Computed values

zb-GaN:B with B on 6.25% of cation sites, 0 GPa, Ga₄₅B₃N₄₈ quasirandom supercell, single configuration
functional: DFT (PBEsol)
remark: the same calculation in HSE06 missed its lab check
calculated band gap (counting any defect levels): 1.89 eV

parallel bilayer of SnS2 on H-MoTe2 in AbA BcA stacking, stacking sequence read from the bottom up, capital letters denote anions, lattice-matched by strain
functional: HSE06 on r2SCAN+rVV10 geometries
remark: not checked against measurements
calculated band gap: 0.59 eV

P42/nmc-phase ZrO₂ with 12.5% Y and 6.25% Ge cation substitution, compensated by vacancies on 3.12% of the O sites, 0 GPa, Zr₂₆Y₄Ge₂O₆₂ quasirandom supercell, single configuration
functional: DFT (r2SCAN)
remark: not checked against measurements; the tetragonal cell is distorted, and is tetragonal only on average
calculated band gap (counting any defect levels): 4.43 eV

Gd,F-codoped polar orthorhombic HfO₂ (Pca2₁) with Gd on 3.12% of cation sites and F on 1.56% of anion sites, stress-free, single Hf₃₁GdO₆₃F special quasirandom structure, collective polarization reversal through the nonpolar tetragonal intermediate
functional: HSE06 on r2SCAN+rVV10 geometries
remark: 4f levels left out
calculated band gap (at the transition state): 6.38 eV

vacancy-compensated Ca-doped Pca2₁ ZrO₂, Ca on 3.12% of cation sites and vacancies on 1.56% of O sites, (111) film, +3% biaxial strain, Zr₃₁CaO₆₃ SQS cell, homogeneous polarization switching with polar and spacer layers interchanged
functional: HSE06 on r2SCAN+rVV10 geometries
calculated band gap (at the transition state): 5.28 eV

Gd/Nb co-substituted ZrO₂ (monoclinic, P21/c) with cation fractions of 3.12% and 3.12%, respectively, 0 GPa, Zr₃₀GdNbO₆₄ quasirandom supercell, single configuration
functional: DFT (PBEsol)
remark: not checked against measurements; 4f levels left out
calculated band gap (counting any defect levels): 3.07 eV

wurtzite AlN alloyed with Ca and Ti at 16.7% and 16.7% of the cation sites, respectively, σ = 0, Al₃₂Ca₈Ti₈N₄₈ SQS (one configuration), lowest path found for P reversal of 48 f.u., no constraint on the path
functional: HSE06 on r2SCAN+rVV10 geometries
calculated band gap (at the transition state): 2.26 eV

layered hexagonal AlN, held flat, on a wurtzite-phase (0001) template at -1% epitaxial strain
functional: HSE06 on r2SCAN+rVV10 geometries
remark: this method missed its lab check
calculated band gap: 5.08 eV

rocksalt ZnO in Fm-3m
functional: G0W0@PBEsol on r2SCAN+rVV10 geometries
remark: not checked against measurements
calculated band gap: 2.67 eV
observed: ZnO (P63mc): band gap 3.4 eV

P21/c monoclinic Hf₀.₅Zr₀.₅O₂ with cation-site La (12.5%) and anion-site F (6.25%), 0 GPa, Hf₁₄Zr₁₄La₄O₆₀F₄ quasirandom supercell, single configuration
functional: r2SCAN+rVV10
remark: not checked against measurements
calculated band gap (counting any defect levels): 4.48 eV

polar orthorhombic (Pca21) HfO₂ with 6.25% Ce on the cation sites, the dopants filling adjacent cation planes in turn, normal to the b axis, zero stress, Hf₃₀Ce₂O₆₄ supercell, homogeneous switching with the polar and spacer layers exchanging roles
functional: HSE06 on r2SCAN+rVV10 geometries
remark: another path to the same state is lower
calculated band gap (at the transition state): 4.27 eV

Al₀.₆₇Sc₀.₃₃N:Mg (layered hexagonal, planarity enforced, Mg = 6.25% of cations, compensating V_N = 2.08% of N sites), 0 GPa, Al₂₉Sc₁₆Mg₃N₄₇ quasirandom supercell, single configuration
functional: DFT (PBEsol)
remark: the same calculation in HSE06 missed its lab check
calculated band gap (counting any defect levels): 0.39 eV

antipolar Pbca phase of Hf₀.₅Zr₀.₅O₂ with 6.25% cation-site Sc and 3.12% anion-site F substitution, 0 GPa, Hf₁₅Zr₁₅Sc₂O₆₂F₂ quasirandom supercell, single configuration
functional: HSE06 on r2SCAN+rVV10 geometries
remark: not checked against measurements
calculated band gap (counting any defect levels): 5.66 eV

polar Pca2₁ phase of ZrO₂ with 3.12 cat.% Ga and 3.12 cat.% Ta, 0 GPa, Zr₃₀GaTaO₆₄ quasirandom supercell, single configuration
functional: DFT (r2SCAN)
remark: not checked against measurements
calculated band gap (counting any defect levels): 4.13 eV

perovskite BaTiO₃ with 4 Ti replaced by Zr in a supercell of 8 formula units, one quasi-random cell, stress-free, space group Cc
functional: HSE06 on r2SCAN+rVV10 geometries
remark: not checked against measurements
calculated band gap: 4.16 eV

wurtzite AlN alloyed with Ca and Zr at 16.7% and 16.7% of the cation sites, respectively, (0001) film, in-plane biaxial strain 0%, a single quasi-random Al₃₂Ca₈Zr₈N₄₈ configuration
functional: HSE06 on r2SCAN+rVV10 geometries
remark: this method missed its lab check
calculated band gap (counting any defect levels): 2.67 eV

charge-compensated Co-doped tetragonal HfO₂ (P42/nmc) with Co on 9.38% of cation sites and vacancies on 4.69% of O sites, 0 GPa, Hf₂₉Co₃O₆₁ quasirandom supercell, single configuration
functional: HSE06 on r2SCAN+rVV10 geometries
remark: not checked against measurements; the tetragonal cell is distorted, and is tetragonal only on average
calculated band gap (counting any defect levels): 4.30 eV

wurtzite GaN with Mg on 8.33% of the cation sites and Nb on 4.17% of the cation sites, stress-free, one quasi-random Ga42Mg4Nb2N48 cell
functional: hybrid DFT (HSE06)
remark: this method missed its lab check
calculated band gap (counting any defect levels): 3.17 eV

vacancy-compensated Ca-doped Pca2₁ HfO₂, Ca on 3.12% of cation sites and vacancies on 1.56% of O sites, (001) film, in-plane biaxial strain -3%, a single quasi-random Hf₃₁CaO₆₃ configuration
functional: HSE06 on r2SCAN+rVV10 geometries
remark: not checked against measurements
calculated band gap (counting any defect levels): 5.23 eV

3-layer stack of BN in Ab Ca Ac stacking, bottom-up stacking notation, uppercase anions
functional: DFT (LDA)
remark: not checked against measurements
calculated band gap: 4.21 eV

Si-substituted anatase TiO₂ (1 Si on Ti sites per 8 formula units), monoclinic Cm-phase film, (101) orientation, biaxial strain of +2%
functional: DFT (PBEsol)
remark: not checked against measurements
calculated band gap: 1.88 eV

Sc-substituted wurtzite AlN (25% cation-site substitution), (0001) epitaxial film, biaxial strain of -2%, alloy modelled by one Al₃₆Sc₁₂N₄₈ SQS, spatially uniform P reversal passing through hexagonal BN-like layers
functional: HSE06 on r2SCAN+rVV10 geometries
calculated band gap (at the transition state): 2.85 eV

Pca2₁ ZrO₂, pinned to the (111) surface mesh of the polar phase at -2% biaxial strain, own lowest-energy film orientation
functional: r2SCAN+rVV10
remark: not checked against measurements
calculated band gap: 4.45 eV

zb-AlN:Y with Y on 8.33% of cation sites, 0 GPa, Al₄₄Y₄N₄₈ quasirandom supercell, single configuration
functional: HSE06 on r2SCAN+rVV10 geometries
remark: this method missed its lab check
calculated band gap (counting any defect levels): 4.22 eV